Compound & Symmetry & System & Functional & Remark & Result & experiment \\
\hline
SiGe & R3m & (11-20) plane strained biaxially by +0.5% & PBEsol & - & lattice parameter along the a axis 3.934 Å; unit-cell parameter c 38.57 Å; calculated density 3.896 g/cm3; mean NN distance 2.393 Å; minimum first-shell distance around Ge 2.402 Å; longest center-to-vertex distance in the Ge coordination polyhedron 2.462 Å & - \\
CdZnTeSe & I212121 & - & HSE06 & - & theoretical energy band gap 1.63 eV & - \\
Cd$_3$CoSe$_2$S$_2$ & Amm2 & antiferromagnetic order between adjacent (100) planes & PBE & - & calculated density 5.017 g/cm3; mean NN distance 2.470 Å & - \\
GaAlO3 & Pmn21 & -1% biaxial strain in the (001) plane & PBEsol & - & electron band mass 0.39 m_0 & - \\
TiS$_2$ (titanium disulfide) & P4$_2$/nmc & - & r²SCAN & - & volume 18.3 Å³ per atom & TiS2 (C2/m): volume = 39.12 Å³/atom (diffraction) \\
GaAl$_5$N$_3$As$_3$ & P3m1 & - & PET-OMat-S (machine-learned potential) & - & volume 16.3 Å³ per atom & - \\
RhPtCuAl & F-43m & at a pressure of 3 GPa & PBEsol & - & near-Fermi-level density of states (DOS, window half-width ≈ 0.2 eV) 0.679 states/eV per atom; Fermi velocity averaged over the Fermi surface 4.031 10⁵ m/s & - \\
Au$_2$CuSn$_3$ & Cm & (010) plane strained biaxially by -1% & PET-OMat-S (machine-learned potential) & - & elastic strain energy 1.551 meV per atom; mean in-plane stress (negative in compression) -1.100 GPa & - \\
wurtzite zinc telluride & - & - & MACE-MPA-0 (machine-learned potential) & - & arithmetic mean of the Voigt and Reuss shear moduli 20.79 GPa; VRH Young's modulus 54.32 GPa; elastic constant C$_{11}$ 76.68 GPa; elastic constant C$_{12}$ 36.88 GPa; elastic constant C$_{13}$ 26.40 GPa; elastic constant C$_{33}$ 88.12 GPa & ZnTe (F-43m): shear modulus = 23.4 GPa, Young's modulus = 61 GPa (literature aggregate value) \\
β-mercurous molybdate & P2$_1$/c & +2.4% [001] uniaxial strain, lateral dimensions fixed & r2SCAN+D3(BJ) & doubtful & electron band mass 1.02 m_0 & - \\
ZrTa$_6$C$_7$ & R-3m & - & LDA & - & near-Fermi-level density of states (DOS, window half-width ≈ 0.4 eV) 0.295 states/eV per atom & - \\
MgZnNF & P-6m2 & (0001) plane strained biaxially by -3% & SevenNet-0 (machine-learned potential) & - & lowest zone-center optical phonon frequency (negative if imaginary) -174.7 cm⁻¹ & - \\
2H-SiC & P63mc & - & r²SCAN & - & volume 10.3 Å³ per atom & volume = 10.34 Å³/atom (diffraction) \\
HgZnTe2 & P3m1 & P3m1 order with 17% unlike pairs & PBE & - & volume 33.2 Å³ per atom & - \\
Ga$_3$Al$_2$NSb$_4$ & Imm2 & - & PET-OMAD-S (machine-learned potential) & - & lowest zone-center optical phonon frequency (negative if imaginary) -52.20 cm⁻¹ & - \\
CdZnS$_2$ & P3m1 & - & Stillinger-Weber (force field) & - & incompressibility 79 GPa & - \\
Ga$_2$SbAs & P-4m2 & [100]–[001] shear strain: +1.12% & LDA & - & mean NN distance 2.516 Å; minimum first-shell distance around As 2.466 Å; longest center-to-vertex distance in the As coordination polyhedron 2.480 Å & - \\
Cd$_2$STe & R3m & - & PBEsol & - & volume 29.3 Å³ per atom & - \\
GeSiN$_2$O & Cm & - & PET-OMAD-S+D3(BJ) (machine-learned potential) & - & volume 12.6 Å³ per atom & - \\
B1 aluminum nitride & - & (001) plane strained biaxially by -3% & GW (G0W0@LDA) & - & theoretical E$_g$ (direct) 7.247 eV & AlN (F-43m): smallest direct gap = 5.93 eV (film, spectroscopic ellipsometry) \\
KFeVO$_4$ & Cmcm & - & PBE+U & - & volume 14.4 Å³ per atom & - \\
TaNb$_2$CN$_2$ & P-6m2 & - & PBE & doubtful: it includes the strain energy of another functional's geometry & E$_{form}$ -0.88 eV per atom & - \\
alpha-strontium disilicide & - & - & r²SCAN & - & lattice parameter along the a axis 6.544 Å; calculated density 3.408 g/cm3; mean NN distance 2.684 Å & a = 6.54 Å (SrSi2 type), density = 3.35 g/cm³ (cubic) \\
Rb$_2$SeCl$_3$I$_3$ & R3m & - & PBEsol & - & calculated density 3.880 g/cm3; mean NN distance 2.809 Å; lattice parameter along the a axis 7.742 Å; unit-cell parameter c 18.23 Å; average nearest-neighbor distance at the 3-coordinate Se site 2.447 Å & - \\
In4Ga3AlN8 & Pm & - & GFN1-xTB (tight binding) & - & arithmetic mean of the Voigt and Reuss shear moduli 37.08 GPa; VRH Young's modulus 97.37 GPa & - \\
Cd6SSe5 & P3m1 & - & Stillinger-Weber (force field) & - & incompressibility 55 GPa & - \\
Sc$_2$AgSnN$_4$ & P-6m2 & - & LDA & - & near-Fermi-level density of states (DOS, window half-width ≈ 0.2 eV) 0.291 states/eV per atom & - \\
W$_6$Cr$_7$ & R-3m & - & SCAN & doubtful: the average over energy may be far from the value at the Fermi level itself, and can even change the other way & near-Fermi-level density of states (DOS, window half-width ≈ 0.4 eV) 0.968 states/eV per atom & - \\
Cs$_2$BrI & P4/mmm & under biaxial strain of -1.5% in the (001) plane, other dimensions fixed & LDA & - & average ε$_∞$ 3.237 & - \\
Hf$_2$W$_2$AlC$_3$ & P-3m1 & (0001) plane strained biaxially by -1.5% & r²SCAN & - & lattice parameter along the a axis 3.154 Å; unit-cell parameter c 24.06 Å; calculated density 12.62 g/cm3; mean NN distance 2.259 Å; minimum first-shell distance around C 2.090 Å; longest center-to-vertex distance in the C coordination polyhedron 2.317 Å & - \\
MoSn$_2$ & P6$_2$22 & - & PBE0@PBE & doubtful: the step to a band edge, which was taken from another method's bands, may not hold here & theoretical energy band gap 1.28 eV & - \\
Y2In3N5 & I4/mmm & on the lattice of Y2Sc3N5 & PBEsol & - & mean NN distance 2.275 Å; average nearest-neighbor distance at the 6-coordinate In site 2.313 Å & - \\